Crystal, Symmetry, Case, Method, Result, experiment
PtAuAl, No. 65, 1 + 1 superlattice, HSE06, B_0 169 GPa, -
Hf2Ru2SiGe, P-6m2, 1 + 1 superlattice, MACE-MPA-0 (machine-learned potential), B_0 166 GPa, -
A15 Nb3Sn, Pm-3n, -, PBEsol, volume per atom 18.2 Å3/atom, volume = 18.33 Å³/atom (diffraction)
HfCrCu6, No. 123, 1 + 1 superlattice, rMS-RPBEl, total magnetic moment per atom 0.60 μ_B/atom, -
ordered Mg0.5Zn0.5S, No. 156, 1 + 1 superlattice, CHGNet 0.3.0 (machine-learned potential), B_0 52 GPa, -
In2Se2TeS, No. 12, 2 + 2 superlattice, PBEsol, volume per atom 25.8 Å3/atom, -
Fe4MnCoPt4Ni2, No. 99, 1 + 1 superlattice, PBEsol+DMFT, maximum PM-phase persistent d-shell moment 3.497 μ_B; max. d-shell μ_inst 3.667 μ_B, -
RuB2, No. 59, -, RPA@r2SCAN, enthalpy of formation -0.26 eV atom⁻¹, -
Nb2AgRuIr2Cu2, No. 47, 1 + 1 superlattice, r2SCAN, calculated E_gap 0.00 eV, -
L12 MnNi3, -, -, r2SCAN, enthalpy of formation -0.21 eV atom⁻¹, -
AgCu2Br4, No. 111, -, r2SCAN, volume per atom 27.0 Å3/atom, -
W4RuRhAg2, No. 51, 2 + 2 superlattice, r2SCAN, calculated E_gap 0.00 eV, -
chalcopyrite CuGaS2, -, -, BEEF-vdW, median optical transition energy 4.878 eV, -
Sc2AsS, No. 166, -, PBEsol, volume per atom 18.4 Å3/atom, -
ordered Si0.5Sn0.5, No. 216, -, WC, volume per atom 26.9 Å3/atom, -
ScTe, No. 194, -, mBEEF, volume per atom 25.5 Å3/atom, "volume = 24.71 Å³/atom (293 K, diffraction)"